## L12 TiRh₃
r²SCAN+D4 results
lattice parameter a: 3.810 Å
measured: a = 3.823 Å (AuCu3 type, alloys with 73 to 80 at.% Rh)

## magnetite (Fe₃O₄)
AM05 results
lattice parameter a: 8.266 Å
measured: a = 8.396 Å

## CaC2-type LuC₂
r²SCAN+D3 results
lattice parameter a: 3.540 Å
lattice parameter c: 6.007 Å
measured: a = 3.563, c = 5.964 Å (CaC2 type, 297 K, neutron diffraction)

## hexagonal Mn₅Si₃ [P6₃/mcm]
rev-vdW-DF2 results
lattice parameter a: 6.740 Å
lattice parameter c: 4.609 Å
measured: a = 6.912, c = 4.81 Å (hexagonal)

## B1 ZrC
B3LYP results
lattice parameter a: 4.735 Å
measured: a = 4.7 Å

## ThOTe [P4/nmm]
optB86b-vdW results
lattice parameter a: 4.132 Å
lattice parameter c: 7.578 Å
measured: a = 4.11, c = 7.52 Å

## Cs₂ZnGe₃S₈ [P2₁/c]
r²SCAN+D4 results
remark: it relaxed far from the starting structure
lattice parameter a: 7.277 Å
b lattice parameter: 17.006 Å
lattice parameter c: 15.377 Å
interaxial angle β: 125.37 deg

## kyawthuite (BiSbO₄) [C2/c]
HSE06+D3 results
lattice parameter a: 11.931 Å
b lattice parameter: 4.869 Å
lattice parameter c: 5.422 Å
interaxial angle β: 105.69 deg
measured: b = 4.889 Å (powder XRD, on the paper's own axes)